## CsCdAs in #194
r2SCAN+rVV10 results
volumetric mass density: 5.17 g/cm³
formation energy ΔEcp relative to the most competing phases: 42 meV per atom
cohesive energy: 2.25 eV atom⁻¹

## LaAgSi in P-6m2
r2SCAN results
cell volume per atom: 23.8 Å³ per atom

## UPdAs in #12
r2SCAN results
enthalpy of formation: -0.91 eV atom⁻¹

## YCoB2 in #62, spin polarisation off
r2SCAN results
cell volume per atom: 11.4 Å³ per atom

## CrV3Se4 in #10
r2SCAN results
net magnetization: 0.12 Bohr magnetons per atom

## MoP3S2 in #164
r2SCAN+rVV10 results
enthalpy of formation: -0.47 eV atom⁻¹

## HoAu3 in #194
PBE results
remark: 4f moments left out
net magnetization: 0.00 Bohr magnetons per atom

## ordered HgI0.5Br1.5 in #4
r2SCAN+rVV10 results
net magnetization: 0.00 Bohr magnetons per atom

## FeTc2O4 in #44
r2SCAN results
cell volume per atom: 11.1 Å³ per atom

## Ac2MnPoO6 in #225
PBE+U results
highest magnetic moment on any atom: 4.04 Bohr magnetons
magnetic polarization J: 0.00 T
energy by which FM order is favored over the best competing order: -24 meV per magnetic atom

## CoBeB in #33
HSE06 results
calculated band gap Eg: 0.00 eV

## Lu2SeF4 in P4/mbm
r2SCAN results
volumetric mass density: 6.82 g/cm³
formation energy ΔEcp relative to the most competing phases: 44 meV per atom
cohesive energy: 5.90 eV atom⁻¹

## RbCuTe4 in #19
HSE06 results
calculated smallest valence-to-conduction band separation at the same k-point: 0.90 eV

## gamma-In2Se3
r2SCAN results
net magnetization: 0.00 Bohr magnetons per atom

## Ba2Nb5O9 in #123
PBE results
enthalpy of formation: -2.56 eV atom⁻¹

## AgFeCl6 in P-1
r2SCAN+U+rVV10 results
volumetric mass density: 3.25 g/cm³
formation energy ΔEcp relative to the most competing phases: 75 meV per atom

## Eu3Au2Zn2Sb4 in P-3m1
r2SCAN+rVV10 results
cell volume per atom: 26.2 Å³ per atom

## matlockite-type SrBrF
PBE results
cell volume per atom: 22.7 Å³ per atom

## BeGeF4 in #85
r2SCAN+rVV10 results
enthalpy of formation: -2.80 eV atom⁻¹

## Na2LiCrF6 in #14
r2SCAN+U results
cell volume per atom: 10.9 Å³ per atom

## EuAuCd in #62
PBE results
highest magnetic moment on any atom: 6.77 Bohr magnetons
magnetic polarization J: 0.00 T
magnitude of the spin polarization at the Fermi level: 0.0 %
energy by which FM order is favored over the best competing order: -2 meV per magnetic atom

## Cs3Ge2Cl9 in #156
HSE06 results
calculated smallest valence-to-conduction band separation at the same k-point: 2.50 eV

## ZrO2 in Pmma
PBE results
cell volume per atom: 22.7 Å³ per atom
lab value: ZrO2 (P21/c): volume 11.73 Å³/atom (298 K, diffraction)

## paraelectric hexagonal YMnO3 in #194
r2SCAN+U results
net magnetization: 0.00 Bohr magnetons per atom
lab value: YMnO3 (hexagonal, P63cm): saturation moment per atom 0.04 μB (in a saturating field, average per Mn over oxygen-deficient strained film on Al2O3 with coexisting ferromagnetic and antiferromagnetic regions, SQUID magnetometry)